DFT results

CoCuGeSi [#26] by PBEsol → computed band gap 0.00 eV
PbSi₄Ge₅ [#8] by PET-OMat-S (machine-learned potential) → lowest q = 0 optical phonon frequency ν_opt (minus sign if imaginary) 38.86 1/cm
Fe₄Sn₂O₉F₂ [#12] by r2SCAN → largest local spin magnetic moment μ_spin 4.030 μ_B
ilmenite NaBiO3 [R-3], at 3 GPa by PBE → (V − V_0)/V_0 -5.001 %
BiFeO₃ [#161], (0001) in-plane biaxial strain of -1.5%, no out-of-plane cell relaxation by LDA (remark: not the ground state) → DOS within ~0.2 eV of E_F 0.631 states/eV per atom, spin polarization near the Fermi level -60.86 %, largest local spin magnetic moment μ_spin 2.523 μ_B [experimental value: unstrained BiFeO3 (rhombohedrally distorted perovskite, R3c): ordered moment 4.11 μB (single crystal, for Fe)]
Pb₂HfTiO₆ [#160] by revPBE (remark: doubtful: it includes the strain energy of another functional's geometry) → structural energy difference relative to the Pmm2 form 10.95 meV/atom
AlB2-type TiB2 [P6/mmm] by PBE → DOS within ~0.2 eV of E_F 0.130 states/eV per atom, orientation-averaged ρλ product 23.19 10⁻¹⁶ Ω m², in-plane ρλ product 21.13 10⁻¹⁶ Ω m², c-axis resistivity scaling figure of merit (ρ_0λ) 28.80 10⁻¹⁶ Ω m²
NbReSSe₃ [#156] by PBE+D3(BJ) → magnetic moment per atom 0.03 Bohr magnetons per atom
GeSe, two-dimensional (2D) nanosheet, in-plane ε_xx = ε_yy = +3% by PBEsol → average nearest-neighbor distance 2.497 angstrom, vertical height h between the lowest and highest atoms 2.586 angstrom, minimum first-shell coordination distance d_min of Ge 2.497 angstrom, longest center-to-vertex distance in the Ge coordination polyhedron 2.686 angstrom
GeSi₃O₈ [#12], (100) in-plane biaxial strain of +3%, no out-of-plane cell relaxation by PBE → electron effective mass m* 0.34 m_0
HfSi5N8 [Pm] by PBEsol → electron effective mass m* 0.91 m_0
HfTaSiO6 [Imm2] by SevenNet-0 (machine-learned potential) → ΔH_f -2.51 eV per atom
MgCdCu₂O₄ [#99] by r2SCAN → computed band gap 0.00 eV
Mg₂CdZnO₄ [#156], P3m1 atomic arrangement with 10% mixed pairs by PBEsol (remark: doubtful: it includes the strain energy of another functional's geometry) → ΔH_f -1.92 eV per atom
hexagonal Ge₂Sb₂Te₅ [#164], +1.2% shear deformation between [0001] and [11̄00] by GLLB-SC → computed band gap 0.49 eV [experimental value: unstrained Ge2Sb2Te5 (hexagonal, P-3m1): optical gap 0.5 eV]
SrBiO₂I [#63] by PBE → volume 24.0 Å3/atom [experimental value: volume 22.80 Å³/atom (diffraction)]
RhAl₃ [#221] by PBE → DOS within ~0.2 eV of E_F 0.319 states/eV per atom, ⟨v_F⟩ 6.139 10⁵ m/s
Ni₄GeSi₃ [#146] by LDA → ΔH_f -0.42 eV per atom
SnGeSiN4 [Pm], -0.5% uniaxial strain along [100] by PBEsol → a 7.908 angstrom, unit-cell edge length b 3.125 angstrom, lattice constant c 8.109 angstrom, D_calc 5.148 g/cm³, average nearest-neighbor distance 1.828 angstrom, minimum first-shell coordination distance d_min of Ge 1.814 angstrom
MgZr₂N₃Cl [#123] by BLYP → volume 14.5 Å3/atom
GaAlAs2 [P3m1] by PBEsol (remark: without LO-TO splitting) → top zone-centre optical mode 355 1/cm
Sn₄S₂SeTe [#119], cell parameters taken from Ge₄S₂SeTe by PBE (remark: doubtful) → DOS within ~0.2 eV of E_F 0.135 states/eV per atom
BaSrCaMgSi₂O₈ [#156], uniaxially strained by -3% along [0001] by rigid-ion Morse (force field) → strain energy 8.729 meV/atom, longitudinal stress in uniaxial tension (+) or compression (−) -7.352 GPa
double perovskite Ca₂TiSiO₆ by r2SCAN+D3(BJ) → ΔH_f -3.35 eV per atom
face-centered cubic Ru by RPBE → DOS within ~0.2 eV of E_F 1.116 states/eV per atom, ⟨v_F⟩ 6.662 10⁵ m/s
AuCu3-type YSn3 [Pm-3m] by PBE → volume 26.4 Å3/atom
löllingite-type RuAs₂ by MACE-MPA-0 (machine-learned potential) → lowest q = 0 optical phonon frequency ν_opt (minus sign if imaginary) 117.2 1/cm
VTaC₂ [#166], uniaxially strained by +2.25% along [0001] by PBEsol → computed band gap 0.00 eV
SrZrPd₄Ga₄ [#99], biaxially strained by -3% in the (001) plane by PET-OMat-S (machine-learned potential) → volume 18.7 Å3/atom
TaVSe₅ [#107], at a pressure of 1.5 GPa by PBEsol → (V − V_0)/V_0 -3.235 %
NiO [#225], biaxially strained by +2.4% in the (001) plane by rigid-ion Morse (force field) (remark: not the ground state) → strain energy 11.28 meV/atom, average in-plane stress (σ_xx + σ_yy)/2 (tensile > 0) 7.652 GPa
NbMo3S8 [Imm2], -0.8% uniaxial strain along [100] by GFN1-xTB (tight binding) → computed band gap 0.00 eV